With r²SCAN+rVV10, we obtain for MnU2O6 (space group Immm) a mean Li half-cell voltage on discharge to 0.05 V of 0.63 V, a lithium storage capacity with a lower cutoff voltage of 0.05 V of 513 mAh/g and a volume change on Li uptake down to 0.05 V of 76 %.

With DFT-r2SCAN, we obtain for Cs3Lu2Cl9 (space group P-3m1, #164) a ΔEf of -2.5 eV atom⁻¹.

With DFT-PBE, we obtain for Li2AgBi (space group F-43m, #216) (compare: mixture) a V_atom (PBE) of 20.03 Å3/atom and a ΔEf (PBE) of -0.366 eV atom⁻¹. In the lab, it shows a volume of 19.10 Å³/atom (diffraction).

With an optimally tuned hybrid (PBE-based), we obtain for cubic K3AlF6 a calculated Eg^dir − Eg (optimally tuned hybrid) of 0.00 eV, a tuned SR EXX fraction of 47.2 % and a Wannier function spread (tuning orbital) of 0.61 Å².